DFT results

AlPt₂Ti (P4/mmm, tetragonal) by hybrid DFT (HSE06) (remark: without LO-TO splitting) → ω_max(Γ) 364 cm^-1
NiPtPdSi₃ (Pmm2, orthorhombic) by DFT (PBEsol) (remark: without LO-TO splitting) → ω_max(Γ) 412 cm^-1
Al₅Ni₂Co₂Rh (P4/mmm, tetragonal) by HISS (remark: without LO-TO splitting) → ω_max(Γ) 454 cm^-1
Zn₅HgS₅Se (P3m1, trigonal) by PET-MAD-S 1.6 (machine-learned potential) (remark: without LO-TO splitting) → ω_max(Γ) 337 cm^-1
AlNb₂TiC₃ (R3m, rhombohedral) by PET-OMat-S (machine-learned potential) (remark: without LO-TO splitting) → ω_max(Γ) 670 cm^-1
Pd₉MnTa₂ (P4/mmm, tetragonal) by PET-OMat-S (machine-learned potential) (remark: without LO-TO splitting) → ω_max(Γ) 206 cm^-1
AgNi₄Ca₂P₃ (P4̄m2, tetragonal) by DFT (PBEsol) (remark: without LO-TO splitting) → ω_max(Γ) 394 cm^-1
GaCo₂Ge (Fm3̄m, cubic) by PET-OMat-S (machine-learned potential) (remark: without LO-TO splitting) → ω_max(Γ) 206 cm^-1
PbAs₂O₆ (P3̄1m, trigonal), 7.5 GPa by DFT (PBEsol) (remark: without LO-TO splitting) → ω_max(Γ) 746 cm^-1
NiPtZr₃Hf₃ (R3, rhombohedral) by PET-OMat-S (machine-learned potential) (remark: without LO-TO splitting) → ω_max(Γ) 224 cm^-1
Zn₃Mg₃Ni₄Sr₂ (P6/mmm, hexagonal) by DFT (PBEsol) (remark: without LO-TO splitting) → ω_max(Γ) 399 cm^-1
C₂H₅Cl (P2₁/c, monoclinic) by HSE06+D3(BJ) (remark: without LO-TO splitting) → ω_max(Γ) 3186 cm^-1
AuIrZr₂ (Pmc2₁, orthorhombic) by PET-OMat-S (machine-learned potential) (remark: without LO-TO splitting) → ω_max(Γ) 222 cm^-1
MoW₄Nb₂Ta (R3̄m, rhombohedral) by hybrid DFT (HSE06) (remark: without LO-TO splitting) → ω_max(Γ) 255 cm^-1
TiTa4Mn5 (P4/mmm) by DFT (PBEsol) (remark: without LO-TO splitting) → ω_max(Γ) 330 cm^-1
CO₂ phase III, 4 GPa by r²SCAN+D3(BJ) (remark: without LO-TO splitting) → ω_max(Γ) 2409 cm^-1 [expt.: CO2 (alpha-CO2 (cubic), Pa-3): highest zone-centre phonon = 2344 cm⁻¹ (film, 65 K, infrared transmission spectroscopy)]